DFT results

Crystal; Symmetry; Functional; Result; experiment
AgSc4S2; Cmcm; r²SCAN; D(E_F) 0.48 per eV per atom; -
ZrBaS3; P63/mmc; r2SCAN + spin-orbit coupling; "valence-band spin splitting 0.00 meV; VB spin-splitting coefficient α 0.00 eV Å; conduction-band spin splitting 0.00 meV; k-linear conduction-band spin-splitting coefficient 0.00 eV Å"; -
BaPdIrO6; P312; HSE; theoretical minimum direct band gap 1.93 eV; -
ZnP4; P41212; r2SCAN shifted to the HSE06 gap; "theoretical energy difference ΔE (absorption onset minus band gap) 0.04 eV; direct-transition absorption onset at α = 10 × 10⁴ cm⁻¹ 1.88 eV; α_direct at λ = 589 nm 11 per μm; photovoltaic efficiency limit of a 0.5 μm film from direct optical transitions 29.7 %"; -
EuICl; Pnma; r2SCAN+rVV10 shifted to the HSE06 gap; "refractive index for 589 nm light polarised parallel to the a-axis 2.05; real part of the refractive index for E ∥ b at 589 nm 2.07; c-axis refractive index at 589 nm 2.03"; -
In2Ag4La; I4/mmm; r²SCAN; "5d-projected electron count per La site in the occupied bands 2.3; DOS-weighted average of E − E_F over occupied La 5d states -2.29 eV; 4f-projected electron count per La site in the occupied bands 0.2; DOS-weighted average of E − E_F over occupied La 4f states -2.15 eV; 4d-projected electron count per Ag site in the occupied bands 9.8; DOS-weighted average of E − E_F over occupied Ag 4d states -5.19 eV"; -
NiSr2Si3; Pmm2; r²SCAN; D(E_F) 0.35 per eV per atom; -
DyHfF7; P21; r²SCAN; volume per atom 15 Å³/atom; -
AlAsO4; Cmmm; r²SCAN; volume per atom 9 Å³/atom; AlAsO4 (P3121): volume = 13.66 Å³/atom (diffraction)
AlLaBaO4; P21/m; r2SCAN + spin-orbit coupling; "valence-band spin splitting 0.00 meV; VB spin-splitting coefficient α 0.00 eV Å; conduction-band spin splitting 0.00 meV; k-linear conduction-band spin-splitting coefficient 0.00 eV Å"; -
PdSrBa3; Pmn21; r2SCAN+rVV10; "elastic constant C44 3.2 GPa; elastic constant C55 7.1 GPa; elastic constant C66 6.9 GPa"; -
KLiNd2Mo4O16; C2/c; r²SCAN; "2p-projected electron count per O site in the occupied bands 4.8; normalized first moment of the occupied O 2p projected density of states about the VBM -2.09 eV"; -